Computed values

compound & space group & case & theory & remark & result & measured \\
\hline
SrCdSSe & R3m, no. 160 & - & MACE-MPA-0 (machine-learned potential) & without LO-TO splitting & top optical phonon 206 cm-1 & - \\
K$_2$Al$_2$S$_3$Te & C2, no. 5 & - & HSE06 & - & volume 28.3 Å³/atom & - \\
RePd$_5$Sn & P4/mmm, no. 123 & - & PBEsol & - & volume 16.3 Å³/atom & - \\
IrRh$_2$Co$_2$Cu$_3$ & Fmmm, no. 69 & - & MACE-MPA-0 (machine-learned potential) & - & lowest optical phonon at the zone centre (negative if imaginary) 61.86 cm⁻¹ & - \\
YPdAl$_5$ & P4/mmm, no. 123 & - & PET-OMAD-S (machine-learned potential) & - & shear modulus (Hill average) 53.35 GPa; Young's modulus (Hill average) 133.4 GPa; elastic constant C11 165.8 GPa; elastic constant C12 39.00 GPa; elastic constant C13 58.29 GPa; elastic constant C33 160.3 GPa & - \\
ZrV$_2$SiC$_4$ & P3m1, no. 156 & cell parameters taken from ZrMo$_2$SiC$_4$ & PBEsol & - & net moment 0.05 μB/atom & - \\
ordered ZnSe$_{0.8}$Te$_{0.2}$ & P3m1, no. 156 & - & SevenNet-l3i5 (machine-learned potential) & - & shear modulus (Hill average) 18.57 GPa; Young's modulus (Hill average) 49.82 GPa; elastic constant C11 76.51 GPa; elastic constant C12 43.49 GPa; elastic constant C13 32.89 GPa; elastic constant C33 100.7 GPa & - \\
Pb$_2$SnS$_2$Te & I4/mmm, no. 139 & - & LDA & - & calculated band gap 0.00 eV & - \\
In2Ga2P3Sb & Cm & +1.5% biaxial strain in the (010) plane & MACE-MPA-0 (machine-learned potential) & - & energy relative to the unstrained cell 3.739 meV/atom; mean in-plane stress, positive in tension 1.519 GPa & - \\
PdAuAg$_2$Sn$_6$ & P2, no. 3 & +1.6% uniaxial deformation along [100], cell otherwise fixed & r2SCAN & - & mean distance to the nearest neighbour 2.783 Å; shortest distance from Sn to its first shell of neighbours 2.732 Å; longest distance from Sn to its first shell of neighbours 3.503 Å & - \\
HfTa$_2$WC$_3$ & R3m, no. 160 & - & PBEsol & - & energy of formation -0.58 eV/atom & - \\
InAlO$_3$ & R3c, no. 161 & cell parameters taken from BiAlO$_3$ & PBEsol & - & elastic constant C44 69.67 GPa; Poisson's ratio (Hill average) 0.239; longitudinal speed of sound in a polycrystal 6.396 km/s; transverse speed of sound in a polycrystal 3.746 km/s; elastic Debye temperature 556.0 K & - \\
BaSrPbF$_6$ & Imm2, no. 44 & uniaxially strained by +2% along [100] & HSE06 & - & lattice constant a 4.327 Å; lattice constant b 5.963 Å; lattice constant c 12.60 Å; density 5.579 g/cm³; mean distance to the nearest neighbour 2.536 Å; shortest distance from Sr to its first shell of neighbours 2.514 Å & - \\
Al2SSe2 & I41md & -1.2% uniaxial strain along [110] & r2SCAN & - & volume 27.2 Å³/atom & - \\
Mg2Ga2Sn3 & P-1 & on the lattice of In2Ga2Sn3 & HSE06 & - & calculated band gap 0.00 eV & - \\
Ti$_3$NiS$_6$ & R$\bar{3}$, no. 148 & - & r2SCAN & - & volume 16.9 Å³/atom & volume = 16.95 Å³/atom (diffraction) \\
Sc$_3$InGaN$_5$ & Imm2, no. 44 & -3% (001) biaxial strain & r2SCAN & - & calculated smallest direct gap 1.240 eV & - \\
Hg$_2$ZnTe$_3$ & Immm, no. 71 & - & PBEsol & without LO-TO splitting & top optical phonon 132 cm-1 & - \\
LaCuS$_3$ & R$\bar{3}$c, no. 167 & - & LAK & - & density of states within about 0.4 eV of the Fermi level 0.376 states/eV per atom & - \\
ordered In$_{0.5}$Al$_{0.5}$Se & I$\bar{4}$2d, no. 122 & under 0.5 GPa & HSE06 & - & calculated band gap 1.91 eV & - \\
RhZn$_{13}$ & C2/m, no. 12 & - & PBEsol & - & density of states within about 0.4 eV of the Fermi level 0.206 states/eV per atom & - \\
LiRhSe2 & P-3m1 & at 4 GPa & HSE06 & - & calculated band gap 1.00 eV & - \\
AgPtAu$_6$ & I4/mmm, no. 139 & cell parameters taken from MgPtAu$_6$ & PBEsol & - & density of states within about 0.2 eV of the Fermi level 0.345 states/eV per atom; shear modulus (Hill average) 28.21 GPa; Young's modulus (Hill average) 80.45 GPa; elastic constant C11 204.9 GPa; elastic constant C12 179.2 GPa; elastic constant C13 165.4 GPa & - \\
MgAs$_4$O$_8$ & P$\bar{1}$, no. 2 & - & HSE06+D3(BJ) & - & calculated smallest direct gap 2.886 eV & - \\